Computed values

## SrPd$_2$InSn in P4/nmm
SevenNet-l3i5 (machine-learned potential) results
volume: 24.1 Å³ per atom

## Fr$_3$Bi, thin (110)-oriented layer, about 10 Å thick, with lithium in place of the outermost francium
DFT-HSE06 results
remark: doubtful
mean density of states in a window of roughly ±0.2 eV centred on E$_F$: 0.493 states/eV per atom

## ZrTiNi2InSb in Fdd2
r²SCAN+rVV10 results
directionally averaged hole effective mass (harmonic mean): 0.854 mₑ

## CdHfF$_6$ in Fm$\bar{3}$m
DFT-HSE06 results
cell length a: 8.469 Å
mass density: 4.428 g/cm^3
mean nearest-neighbour distance: 2.031 Å
min. internuclear distance: 2.002 Å

## MgTiZn in P4/nmm
PET-MAD-S 1.6 (machine-learned potential) results
compression modulus: 65 GPa

## Ru$_4$Rh$_3$ in P6$_3$/m, neutral point defect Rh$_{\mathrm{Ru}}$ (next to 5 Rh and 7 Ru), 28-atom simulation cell
DFT-r2SCAN results
mean density of states in a window of roughly ±0.4 eV centred on E$_F$: 1.048 states/eV per atom

## KLaYMnO$_5$ in Imm2
DFT-PBEsol results
magnetization M: 0.44 μ_B/atom

## ScSe (scandium monoselenide) in P$\bar{6}$m2
DFT-r2SCAN results
mean density of states in a window of roughly ±0.4 eV centred on E$_F$: 1.009 states/eV per atom

## chalcopyrite zinc germanium arsenide in I$\bar{4}$2d, point defect Si$_{\mathrm{Zn}}$, 1-in-16 replacement
DFT-HSE06 results
theoretical largest eigenvalue gap in the neighborhood of the Fermi level: 0.693 eV
measured: undoped ZnGeAs2 (I-42d): band gap = 1.15 eV

## chalcopyrite copper gallium telluride, point defect Cl$_{\mathrm{Te}}$, 1-in-16 replacement
BEEF-vdW results
remark: doubtful: it includes the strain energy of another functional's geometry
substitution energy E$_{sub}$: 0.18 eV

## Rb$_2$NbF$_2$Br$_4$ in C2/m
PET-MAD-S 1.6 (machine-learned potential) results
remark: without LO-TO splitting
maximum zone-center phonon frequency (no LO-TO splitting): 594 cm-1

## ordered Cs$_{0.2}$Rb$_{0.8}$F in C2/m, (010)-oriented surface, film thickness 4.0 Å
DFT-r2SCAN results
E$_{surf}$: 0.31 J/m²